First-principles data

- cubic perovskite SrNbO3, -0.5% biaxial strain in the (001) plane: LDA+SOC computed bandgap 0.00 eV
- ZrS2 (zirconium disulphide) [Pca2_1]: r2SCAN+rVV10+SOC computed lowest direct band-gap energy E_dir 1.446 eV
- Ta2Nb3C2N3 [Amm2]: PBE atomic volume 11.2 Å³/atom
- Nb6As5P [C2], +2% biaxial strain in the (001) plane: PBEsol longest center-to-vertex distance in the As coordination polyhedron 2.676 angstrom, lattice strain perpendicular to the (001) planes -0.798 %
- Mo2Se3Te [P3m1], -0.75% biaxial strain in the (0001) plane: PBE+D3(BJ) average electron effective mass 0.50 m0
- beta-trisilicon tetranitride, at 5 GPa: PBEsol average electron effective mass 0.49 m0; vs measured: Si3N4 (amorphous): electron mass = 0.5 m_e (film, approximate value)
- Ti2Si3C5 [P3m1], -0.5% uniaxial strain along [0001]: PBE (remark: doubtful) harmonic mean of the directional hole effective masses 1.827 m0
- ScBi2FeO6 [R3], +1.5% uniaxial strain along [0001], other dimensions held: PBEsol (remark: not the ground state) frequency of the lowest Γ-point optical mode (negative values denote imaginary frequencies) 80.90 cm^-1
- LiGaO2 (lithium metagallate) [P3m1]: MACE-MPA-0 (machine-learned potential) atomic volume 11.2 Å³/atom; vs measured: LiGaO2 (Pna21): volume = 10.75 Å³/atom (diffraction)
- CoMo3 [R-3m]: PBEsol (remark: not the ground state) net spin moment 0.00 μ_B/atom
- MnFe3Pt2Ni2 [Pmmm]: r2SCAN+rVV10 atomic volume 12.8 Å³/atom
- GaSbSeTe2, sheet: HSE03 computed lowest direct band-gap energy E_dir 1.351 eV